First-principles data

Q: What does DFT-LDA give for fcc Ir (Fm-3m)?
A: The volume per atom is 14 Å³/atom.
When Ir (Fm-3m) is measured, the volume is 14.15 Å³/atom (diffraction).